Calculated properties

L12 Fe3Pt [Pm-3m, #221], +2% uniaxial deformation along [001], cell otherwise fixed
functional: DFT-PBEsol
density of states within about 0.2 eV of the Fermi level: 1.122 states/eV per atom
spin polarisation near the Fermi level: -47.69 %
largest spin moment on one atom: 2.616 μB
energy relative to the unstrained cell: 2.687 meV/atom
uniaxial stress, positive in tension: 3.247 GPa
lab value: unstrained Fe3Pt (Pm-3m): ordered moment = 2.7 μB (for Fe)